Within vdW-DF2, Sr2SnS3F2 (Pnma) is found to have an a of 6.108 angstrom, a b-axis lattice constant of 19.434 angstrom and a c lattice constant of 6.095 angstrom. In experiments on it, a = 5.936, b = 18.842, c = 5.949 Å (diffraction, on the paper's own axes).